{"compound": "BaSb₂O₆", "space_group": "#123", "system": "biaxially strained by -2% in the (001) plane", "method": "PET-OMAD-S (machine-learned potential)", "lowest zone-centre optic mode frequency (negative when imaginary) [1/cm]": 107.8}
{"compound": "AgICl₆", "space_group": "#225", "method": "SevenNet-0 (machine-learned potential)", "lowest zone-centre optic mode frequency (negative when imaginary) [1/cm]": -26.40}
{"compound": "FeZrBa₂O₆", "space_group": "#225", "method": "DFT-PBEsol", "electronic DOS in a window of about ±0.2 eV centered on the Fermi energy [states/eV per atom]": 0.385, "spin polarization near the Fermi level [%]": -99.90, "maximum spin magnetic moment on a single atom [Bohr magnetons]": 1.619}
{"compound": "chalcopyrite SnZnAs₂", "system": "-1.6% [001] uniaxial strain", "experiment": "unstrained SnZnAs2 (I-42d): band gap 0.67 eV", "method": "DFT-HSE06", "computed band gap [eV]": 0.63}
{"compound": "NaCrTiS4", "space_group": "Cm", "system": "at 5 GPa", "method": "MACE-MPA-0 (machine-learned potential)", "lowest zone-centre optic mode frequency (negative when imaginary) [1/cm]": 88.32}
{"compound": "HfIr2Ga", "space_group": "I4/mmm", "method": "HSE12s", "average volume per atom [Å3/atom]": 15.5}
{"compound": "In₅P₂As₂Sb", "space_group": "#8", "method": "DFT-r2SCAN", "remark": "without LO-TO splitting", "highest optical phonon frequency at Γ [1/cm]": 313}
{"compound": "Zr₂C", "space_group": "#162", "method": "DFT-HSE06", "computed band gap [eV]": 0.00}
{"compound": "AgAuCu₃", "space_group": "#15", "method": "PET-OMat-S (machine-learned potential)", "polycrystalline transverse sound velocity [km/s]": 1.543, "Debye temperature from elastic constants [K]": 214.1}
{"compound": "W₂Ti", "space_group": "#164", "method": "DFT-HSE06", "computed band gap [eV]": 0.00}
{"compound": "SnSi₇", "space_group": "#8", "method": "GFN1-xTB (tight binding)", "lowest zone-centre optic mode frequency (negative when imaginary) [1/cm]": 57.45}
{"compound": "Sr2PdCuAs2", "space_group": "P-6m2", "method": "PET-MAD-S 1.6 (machine-learned potential)", "lowest zone-centre optic mode frequency (negative when imaginary) [1/cm]": 69.10}
{"compound": "GaAuSe₂", "space_group": "#122", "method": "DFT-HSE06", "remark": "doubtful: the gap is so narrow that the bands may be inverted", "average electron effective mass [m₀]": 0.04}
{"compound": "WK₃S₄", "space_group": "#217", "method": "r²SCAN+SOC", "average volume per atom [Å3/atom]": 28.5}
{"compound": "CdZn4Se3Te2", "space_group": "Imm2", "method": "DFT-PBEsol", "remark": "doubtful", "ε_∞ (isotropic average)": 8.395, "average κ_L at room temperature [W m⁻¹ K⁻¹]": 5.705, "average lattice thermal conductivity of the isotopically pure crystal at room temperature [W m⁻¹ K⁻¹]": 5.849, "mean long-wavelength refractive index": 2.897}
{"compound": "Ga₂Fe₂YC", "space_group": "#123", "system": "biaxially strained by -3% in the (001) plane", "method": "optB88-vdW", "average volume per atom [Å3/atom]": 13.2}
{"compound": "AlW₂V₃", "space_group": "#123", "method": "DFT-HSE06", "ΔE_f [eV per atom]": -0.16}
{"compound": "KC", "space_group": "P-62m", "experiment": "KC (I41/acd): highest zone-centre phonon 1821 cm⁻¹ (powder, Raman)", "method": "DFT-r2SCAN", "remark": "without LO-TO splitting", "highest optical phonon frequency at Γ [1/cm]": 1893}
{"compound": "BiCdLi", "space_group": "#216", "method": "DFT (LDA)", "remark": "without LO-TO splitting", "highest optical phonon frequency at Γ [1/cm]": 219}
{"compound": "B₃AlP₃As", "space_group": "#38", "method": "DFT-HSE06", "average volume per atom [Å3/atom]": 14.3}
{"compound": "In5AlP2As4", "space_group": "R3", "method": "DFT (LDA)", "average volume per atom [Å3/atom]": 25.7}
{"compound": "Zn₃CdSe₃Te", "space_group": "#8", "system": "uniaxial strain ∥ [001]: +3%, transverse dimensions constant", "method": "DFT (LDA)", "energy relative to the unstrained structure [meV/atom]": 5.995, "applied uniaxial stress (σ > 0 for tension) [GPa]": 2.570}
{"compound": "Ti₃VC₂Ga₂", "space_group": "#156", "method": "DFT (LDA)", "electronic DOS in a window of about ±0.2 eV centered on the Fermi energy [states/eV per atom]": 0.433}
{"compound": "LaAuIn5", "space_group": "P4/mmm", "method": "DFT-PBEsol", "remark": "without LO-TO splitting", "highest optical phonon frequency at Γ [1/cm]": 155}